B3LYP gives ZrSe3 (zirconium selenide) (#11) (remark: it relaxed far from the starting structure) a computed band-gap energy of 1.88 eV. Experimentally, ZrSe3 (P21/m) has an optical gap of 1.2 eV (ZrSe3 type, optical absorption).
r²SCAN+rVV10 predicts that ordered chalcopyrite ZnSnP2 has an incompressibility of 76 GPa. Measurements on it find a bulk modulus of 69.4 GPa (chalcopyrite, 298 K).
optB88-vdW predicts that La2O2(SO4) (#15) has a cell volume per atom of 13.8 A^3/atom.
HSE06+D3 predicts that CoTiO3 (R-3) (remark: D3 may have made this false; of the electrons alone, at long wavelengths) has a refr. index of 2.27 and a birefringence of 0.170.
r²SCAN gives Bi2CdS4 (bismuth cadmium sulfide) (#12) an a-axis lattice constant of 13.153 Å, a b of 3.997 Å, a c of 14.890 Å and a β of 115.96 °. In experiments on it, a = 13.12, b = 3.986, c = 14.623 Å (single crystal, 296.2 K, single-crystal X-ray diffraction, on the paper's own axes).
PBE+D3 gives CeB6 (cerium boride) (#221) a site-resolved spin magnetic moment of Ce of 0.65 μ_B. As measured, it has an ordered moment of 0.7 μB (CaB6 type, for Ce, 1.3 K).
r²SCAN+rVV10 predicts that Magnéli phase V5O9 has an a-axis lattice constant of 5.468 Å, a b of 6.965 Å, a c of 8.346 Å, an α of 69.40 °, a β of 74.99 ° and a lattice angle γ of 70.65 °. Experiment gives it a = 5.467, b = 7.007 Å (X-ray diffraction, on the paper's own axes).
G₀W₀@HSE06 gives SbTeI (#12) (on the r2SCAN+rVV10 structure) a computed direct gap E_g^dir of 1.89 eV.
LAK predicts that Pb2VO2(SeO3)2Cl (#4) has a cell volume per atom of 16.3 A^3/atom. Experimentally, it has a volume of 15.75 Å³/atom (293 K, diffraction).
vdW-DF3-opt2 predicts that AuGa2 (Fm-3m) has an elastic constant C33 of 85.2 GPa, an elastic constant C44 of 22.1 GPa and an elastic constant C66 of 22.1 GPa.
r²SCAN predicts that alpha-P4S3 (Pnma) has a cell volume per atom of 27.1 A^3/atom. In experiments on it, the volume is 24.29 Å³/atom (diffraction).
rVV10 gives CsBi3Se5 (cesium bismuth selenide) (#62) an a-axis lattice constant of 22.610 Å, a b of 4.228 Å and a c of 12.637 Å. As measured, it has a = 22.74, b = 4.171, c = 12.472 Å (293 K, diffraction, on the paper's own axes).
PBEsol, at 300 K with vibrations, on the crystal relaxed again in that predicts that rock-salt YSb has a cell volume per atom of 28.9 A^3/atom. In the lab, YSb (Fm-3m) shows a volume of 29.28 Å³/atom (diffraction).
HSEsol predicts that rock-salt NaBr (Fm-3m) has a highest vibrational frequency at Γ including longitudinal-transverse optical splitting of 208 cm⁻¹ and a zone-centre longitudinal optic mode frequency of 208 cm⁻¹. In the lab, NaBr (Fm-3m) shows a zone-centre LO phonon of 209 cm⁻¹ (infrared reflectivity oscillator fit).
revPBE+D3 gives CaCuP2O7 (#14) a cell volume per atom of 11.8 A^3/atom. In the lab, CaCuP2O7 (P21/c) shows a volume of 11.77 Å³/atom (diffraction).
r²SCAN+rVV10 gives NdPO4 (P21/c) an elastic constant C33 of 219 GPa, an elastic constant C44 of 59.0 GPa and an elastic constant C66 of 55.6 GPa.
optB88-vdW gives cubic Rb2TeBr6 a computed direct gap E_g^dir of 2.08 eV.
SCAN predicts that Bi3O4Cl (#15) has an a-axis lattice constant of 19.254 Å, a b of 5.686 Å, a c of 5.706 Å and a β of 106.00 °.
B3LYP gives rhombohedral Bi a cell volume per atom of 42.0 A^3/atom. Measurements on Bi (R-3m) find a volume of 35.38 Å³/atom (diffraction).
PET-MAD (a learned potential that was trained on r²SCAN), at its own relaxed structure and not DFT's gives alpha-Ta5Si3 a formation enthalpy of -0.67 eV/atom. Experiment gives it a formation enthalpy of -76 kcal/mol (298 K).
BEEF-vdW gives Tl2O (R-3m) a formation enthalpy of -0.62 eV/atom. When it is measured, the formation enthalpy is -42.1 kcal/mol.
rev-vdW-DF2 gives Co3O4 (Fd-3m) an a-axis lattice constant of 8.056 Å. Measurements on Co3O4 (Fd-3m) find a = 8.083 Å (spinel).
HSE06 predicts that tetragonal LaOCl (#129) (on the r2SCAN structure) has a computed band-gap energy of 5.70 eV.
r²SCAN0 predicts that diopside (CaMgSi2O6) has an ε_inf of 2.70.
HSEsol predicts that wurtzite CdS has a formation enthalpy of -0.76 eV/atom. In the lab, it shows a formation enthalpy of -161.9 kJ/mol (hexagonal).
MS2 gives orthorhombic WTe2 a formation enthalpy of -0.13 eV/atom. In experiments on it, the formation enthalpy is -38 kJ/mol (single crystal, 298.15 K, fluorine combustion calorimetry).
revPBE gives rutile MnF2 (#136) a longitudinal sound velocity of 5.46 km s⁻¹, a transverse speed of sound of 2.69 km s⁻¹ and a Debye characteristic temperature of 364 K. In experiments on it, the longitudinal speed of sound is 5.738 km/s (rutile, 298 K, isotropic Hill average from single-crystal elastic constants, resonance), the transverse speed of sound is 2.76 km/s (rutile, polycrystal) and the Debye temperature is 393 K (from elastic constants).
r²SCAN predicts that intermetallic VAu2 (#63) has an atomisation energy per atom of 3.98 eV/atom.
BEEF-vdW predicts that rock-salt CsF (#225) has a rigidity modulus μ of the isotropic aggregate of 8.72 GPa, an aggregate Young's modulus of 22.6 GPa, an effective isotropic Poisson ratio of 0.294, an elastic constant C11 of 33.8 GPa, an elastic constant C12 of 10.5 GPa and an elastic constant C13 of 10.5 GPa. Experiment gives it a shear modulus of 9.61 GPa (NaCl structure, polycrystal, 298 K, Voigt-Reuss-Hill average of single-crystal constants, from single-crystal elastic constants), a Young's modulus of 25.41 GPa (NaCl structure, polycrystal, 298 K, Voigt-Reuss-Hill average of single-crystal constants, from single-crystal elastic constants), a Poisson's ratio of 0.323 (NaCl structure, polycrystal, 298 K, Voigt-Reuss-Hill average of single-crystal constants, from single-crystal elastic constants), a C11 of 44.06 GPa (NaCl structure) and a C12 of 13.8 GPa (NaCl structure, single crystal, 298 K, adiabatic, ultrasonic).
PBEsol predicts that β-SeCl4 has an a-axis lattice constant of 17.270 Å, a b of 9.930 Å, a c of 15.532 Å and a β of 115.40 °.
HSE06 gives Ba3Bi2TeO9 (#165) a cell volume per atom of 16.4 A^3/atom. Experimentally, Ba3Bi2TeO9 (P-3c1) has a volume of 16.41 Å³/atom (diffraction).
RPBE predicts that L12 ErPt3 has a formation enthalpy of -1.02 eV/atom. As measured, it has a formation enthalpy of -370 kJ/mol, or -0.97 eV per atom (give or take 0.019, by direct synthesis calorimetry).